Benchmark for K3ScSi2O7 (P63/mmc)

Volume: calculated: PBE0 14.41 Å³/atom; DFT-r2SCAN 14.41 Å³/atom; r2SCAN+rVV10 14.29 Å³/atom | expt.: 14.28 Å³/atom (diffraction)